| crystal | space group | case | method | theoretical band gap [eV] | observed |
|---|---|---|---|---|---|
| gamma-TiAl | P4/mmm, no. 123 | - | revPBE | 0.00 | TiAl (phase not stated): band gap = 0 eV (metallic, no gap) |
| Hf₂ZrS₆ | - | two-dimensional crystal, biaxial in-plane strain ε = -2% | HSE06@PBE | 1.77 | - |
| K4ZnPAs | R3m | - | revPBE+D3(BJ) | 1.08 | - |
| SrCaGe | Pnma, no. 62 | - | HSE06@PBE | 0.87 | - |
| alumotantite (AlTaO₄) | - | - | LAK | 4.10 | - |
| Te | Pmma, no. 51 | - | PW91 | 0.00 | Te (trigonal): band gap = 0.33 eV (300 K, direct) |
| Ge3Si3N8 | Cc | +3% biaxial strain in the (001) plane, other dimensions held | HSE06@PBE | 3.94 | - |
| CO₂ | P3₁21, no. 152 | - | PBE | 6.27 | - |
| In₈Te₂Se₃S₃ | P3m1, no. 156 | - | PBEsol+D3(BJ) | 0.27 | - |
| NaCl-type AlAs | - | +1.5% equibiaxial strain in (001) | PBEsol | 0.00 | unstrained AlAs (phase not stated): band gap = 2.22 eV (77 K, indirect, excitonic gap, photoluminescence) |
| LiMnO₂ | P-1, no. 2 | - | PBE | 1.22 | - |
| BaPbTi2O6 | Fm-3m | - | HSE06 | 3.07 | - |
| BeZnSeTe | Pmm2 | +1.2% biaxial strain in the (100) plane | HSE06@PBE | 2.05 | - |
| alpha-Ga2O3 | R-3c | +3% biaxial strain in the (0001) plane, other dimensions held | optB88-vdW | 2.00 | unstrained Ga2O3 (α, corundum, R-3c): band gap = 5.1 eV |
| BiO₂ | I4₁/amd, no. 141 | - | PBEsol | 0.00 | BiO2 (monoclinic, C2/c): optical gap = 2.0 eV (powder, UV-Vis diffuse reflectance) |
| Pb2SSe | P4/mmm | - | HSE06 | 0.81 | PbS0.5Se0.5 (alloy, Fm-3m): band gap = 0.33 eV (300 K) |